Calculated properties

HSE06+D3 gives thiourea (CH₄N₂S) (Pnma) (at 3 gigapascals) a calculated band gap of 4.30 eV.
HSE06 hybrid DFT predicts that CoCuIn (I4mm) (at 4 gigapascals) has a calculated band gap of 0.00 eV.
WC gives LiAg₂BiCl₆ (R3) a calculated band gap of 2.89 eV.
vdW-DF-cx gives MgZn5 (P-62m) (on the lattice of AuZn5) a calculated band gap of 0.00 eV. When unstrained MgZn5 (phase not stated) is measured, the band gap is 0 eV (metallic, no gap).
HSE06 hybrid DFT gives PdS₆Br₂ (P1̄) a calculated band gap of 1.96 eV.
r2SCAN meta-GGA predicts that Sr2Mg2ZnAu3Al4 (Cm) has a calculated band gap of 0.00 eV.
HSEsol predicts that Pt2TiTeSe5 (Cm) (on the lattice of Pt2PdTeSe5) has a calculated band gap of 0.00 eV.
r2SCAN+SOC gives InAl2P2Sb (Imm2) a calculated band gap of 0.89 eV.
GW (G0W0@HSE06) predicts that Rb2CsNbO4 (I-42m) has a calculated band gap of 5.65 eV.
PBE0 gives Ga₄Al₃P₂As₅ (Imm2) a calculated band gap of 2.68 eV.
HSE06+D3 predicts that As2Se3 (C2/m) (at 4.5 GPa) has a calculated band gap of 0.75 eV. In experiments on As2Se3 (amorphous) at ambient pressure, the optical gap is 1.76 eV (298 K, Tauc gap).
BEEF-vdW gives MoRh₆Ga (P4/mmm) (+2.4% strain along the [100] axis, no transverse cell relaxation) a calculated band gap of 0.00 eV.
DFT (PBEsol) predicts that AgCuIn₂S₄ (I4̄2m) has a calculated band gap of 0.00 eV.
MS-PBEl predicts that HfS (hafnium monosulfide) (P6₃/mmc) has a calculated band gap of 0.00 eV.
v2-sregTM predicts that NbV₄Rh (F4̄3m) (under uniaxial strain of +3% in the [001] direction) has a calculated band gap of 0.00 eV.
HSE06 hybrid DFT gives SrMgHg2In2 (P-3m1) a calculated band gap of 0.00 eV.
HSE12 predicts that TaMoN (P4/nmm) has a calculated band gap of 0.00 eV.
HSE06+D3(BJ) predicts that C₈H₉NSe (P1̄) (+1.5% biaxial strain parallel to (001), zero out-of-plane strain) has a calculated band gap of 2.95 eV.
SCAN gives KIrS₂ (R3̄m) a calculated band gap of 1.59 eV.
HISS predicts that RuRh2Al3 (P-3m1) has a calculated band gap of 0.00 eV.
DFT-LDA gives NaHf₂Cl₆ (P3̄1m) a calculated band gap of 0.00 eV.
DFT-LDA gives rhombohedral LaAlO3 (R-3c) a calculated band gap of 3.79 eV. As measured, it has a band gap of 5.6 eV (perovskite).
rev-vdW-DF2 gives CB₄Cl₆O (R3m) (+1.5% [0001]/[112̄0] shear strain) a calculated band gap of 3.96 eV.
MN15-L predicts that tetragonal yttrium dicarbide (I4/mmm) (+1.8% [100]/[001] shear strain) has a calculated band gap of 0.00 eV. Experiment gives unstrained YC2 (I4/mmm) a band gap of 0 eV (a metal, no gap).